Simulation summary

r2SCAN gives LiPd₄Au₄ intermetallic (space group I4/mmm, No. 139) a crystal density of 14.26 g cm⁻³, a formation energy with respect to competing phases of 7 meV/atom, an E_coh per atom of 3.75 eV per atom and a density of states at the Fermi level of 0.52 per eV per atom.

the study of a defect (r2SCAN, against HSE06's band edges) gives interstitial Au (Auᵢ) in PdSe₂ (palladium selenide) (space group C2/c, No. 15) an E_f(defect) at E_F = (E_V + E_C)/2 for the most favorable chemical potentials of 1.37 eV and an interstitial E_f at E_F = E_g/2 (elemental chemical potential) of 1.29 eV.

r2SCAN predicts that La4AuGe3 (space group Pmm2) has a crystal density of 7.32 g cm⁻³, a formation energy with respect to competing phases of 66 meV/atom, an E_coh per atom of 4.75 eV per atom and a density of states at the Fermi level of 0.51 per eV per atom.

Experimentally, Cu2ZnSnS4 (I-4) has a volume of 20.02 Å³/atom (293 K, diffraction). r2SCAN+rVV10 predicts that wurtzite-kesterite Cu₂ZnSnS₄ has an average volume per atom of 20 Å^3/atom.

r2SCAN gives Pt₅ZnGa₂ intermetallic (space group Cmmm, No. 65) a shear modulus G of 78 GPa and a modulus of elasticity of 209 GPa.

G0W0 from r2SCAN predicts that Sr4Bi6O19 (space group I23) has a computed G₀W₀ gap of 2.05 eV.

r2SCANh predicts that Cu₄ZrTe₄ (copper zirconium telluride) (space group I-42m, No. 121) has a computed direct gap E_g^dir of 2.22 eV, a computed energy gap including spin-orbit interaction of 1.90 eV, a crystal density of 6.32 g cm⁻³ and a formation energy with respect to competing phases of 29 meV/atom.

r2SCAN gives GdAlO₃ perovskite(121) an ionisation energy of 6.6 eV.

TASK predicts that ilmenite-type MgSnO3 (space group R-3) has a TASK-calculated energy separation between the lowest direct gap and the fundamental gap of 0.19 eV.

r2SCAN predicts that Er₃Cu₃Sb₄ (erbium copper antimonide) (space group I-43d, No. 220) has an incompressibility of 86 GPa.

r2SCAN+rVV10 predicts that Ca₂BiCrO₆ (calcium bismuth chromium oxide) (space group Cmc2₁, No. 36) has a shear modulus G of 35 GPa and a modulus of elasticity of 92 GPa.

HSE06 predicts that Ba₂NdAlO₅ (barium neodymium aluminum oxide) (space group P2₁, No. 4) (remark: 4f levels left out) has a computed direct gap E_g^dir of 5.39 eV.

r2SCAN+rVV10 gives CsAgPSe₃ (space group P2₁/c, No. 14) a net magnetic moment μ of 0.0 μB per atom.

HSE06 gives Tm₄N₃Se (space group R-3m, No. 166) a crystal density of 10.63 g cm⁻³ and a formation energy with respect to competing phases of 31 meV/atom.

r2SCAN predicts that a neutral Hf monovacancy (V_Hf) in Sr₃CaHf₄O₁₂ (strontium calcium hafnium oxide) (space group Pm, No. 6) has a change in net magnetic moment per vacancy of 0.00 Bohr magnetons.

r2SCAN+rVV10 predicts that Sc₄P₃Te (space group P6₃/mmc, No. 194) has an E_form of -1.7 eV per atom.